DFT results

We ran r²SCAN on Ta3Nb7 [C2/m] (-0.5% biaxial strain in the (010) plane) and found that its longest distance from Ta to its first shell of neighbours is 2.891 Å and its strain normal to the (010) plane is 0.626 %.
We ran PET-OMat-S (machine-learned potential) on SrPdBr6 [R-3] and found that its volume is 32 Å³ per atom.
When AuAg2Sn3 [P6_3/mmc] (with the lattice vectors of AuCu2Sn3) is calculated with MS2, the density of states within about 0.4 eV of the Fermi level is 0.307 states/eV per atom.
We ran SG4 on Zr2WRu3Si3 [Amm2] (+3% (001) biaxial strain, out-of-plane dimension fixed) and found that its density of states within about 0.2 eV of the Fermi level is 0.627 states/eV per atom, its energy relative to the unstrained cell is 40.13 meV/atom and its mean in-plane stress, positive in tension is 13.40 GPa.
We ran DD-RSH-CAM on ordered ZnTe0.5Se0.5 [P-4m2] and found that its computed band gap is 2.4 eV. In the lab, ZnTe0.5Se0.5 (alloy, F-43m) shows a band gap of 2.3 eV.
We ran mBJ on rhombohedral tetraaluminium tricarbide and found that its hole mass (harmonic mean over directions) is 0.782 m_e.
We ran HSE06 on Pt4Cu3 [I4/mmm] (with the lattice vectors of Au4Cu3) (remark: doubtful: it relaxed to a cell whose proportions differ from the given one's by over 8%) and found that its computed band gap is 0.0 eV.
When CuAl2PSe2 [I-4m2] is calculated with HSE06, the computed smallest direct gap is 2.078 eV.
We ran rev-vdW-DF2 on AuIn2 [Fm-3m] (sheared by +3.6% between the [001] and [110] axes) and found that its computed band gap is 0.0 eV. In experiments on unstrained AuIn2 (Fm-3m), the band gap is 0 eV (a metal, no gap).
We ran HSE06 on BaSr2Mg3O6 [C2] and found that its mean electron effective mass is 0.41 electron masses.
When AgCuInGaSe4 [I-4] (+2% isotropic strain within the (100) plane) is calculated with r²SCAN0, the computed band gap is 1.9 eV.
When α-O [C2/m] (started as C2/c) is calculated with BEEF-vdW, the computed band gap is 1.8 eV.
We ran HSE06 on Co9AgCu2 [P-1] (-1% isotropic strain within the (001) plane) and found that its computed band gap is 0.0 eV.
We ran OFR2 on trimanganese dinitride (Mn3N2) [I4/mmm] and found that its density of states within about 0.2 eV of the Fermi level is 0.649 states/eV per atom, its spin polarisation near the Fermi level is -43.90 % and its largest spin moment on one atom is 2.850 μB. Measurements on it find an ordered moment of 3.4 μB (for Mn, 11 K, neutron powder diffraction).
When RhTeCl [C2/m] is calculated with HSE06, the computed smallest direct gap is 1.736 eV. As measured, RhTeCl (C2/m) has a band gap of 0.7 eV (295 K, transmission EELS excitation onset).
We ran revTPSS on In7GaN5As3 [P3m1] and found that its computed band gap is 0.0 eV.
We ran r²SCAN on Fe14AlSn [Cmmm] (+2% isotropic strain within the (010) plane) and found that its volume is 13 Å³ per atom.
When HfV5Cr2 [I4/mmm] is calculated with PBEsol, the volume is 13 Å³ per atom.
We ran TM on VMo5Sn2 [P-4m2] and found that its formation energy is -0.1 eV per atom.
We ran rVV10 on C10H4F2O2Se [Pnma] and found that its hole mass (harmonic mean over directions) is 4.175 m_e, its shear modulus (Hill average) is 5.18 GPa, its Young's modulus (Hill average) is 13.90 GPa and its Poisson's ratio (Hill average) is 0.341.
We ran SevenNet-l3i5 (machine-learned potential) on CoPt [P-3m1] (+1% isotropic strain within the (0001) plane) (remark: doubtful: it relaxed to a cell whose proportions differ from the given one's by over 8%) and found that its energy relative to the unstrained cell is 4.534 meV/atom and its mean in-plane stress, positive in tension is 4.886 GPa.
When CFN [I4mm] is calculated with HSE06+D3, the density is 1.461 g/cm³, the mean distance to the nearest neighbour is 1.188 Å, the lattice constant c is 5.431 Å and the mean distance from the F site to its first shell of neighbours is 1.257 Å.
We ran LDA on ZrCo5 [F-43m] (uniaxial [111] strain of -3.6%, laterally clamped) and found that its density of states within about 0.2 eV of the Fermi level is 1.425 states/eV per atom, its spin polarisation near the Fermi level is -61.26 %, its largest spin moment on one atom is 1.610 μB, its magnetocrystalline anisotropy (positive for an easy axis) is -0.030 meV/atom, its magnetocrystalline anisotropy per volume (positive for an easy axis) is -0.428 MJ/m³ and its orbital moment of the most magnetic element is 0.067 μB.
We ran PET-MAD-S 1.6 (machine-learned potential) on Sr2Pd4As3Pb [P-4m2] and found that its lowest optical phonon at the zone centre (negative if imaginary) is 42.82 cm⁻¹.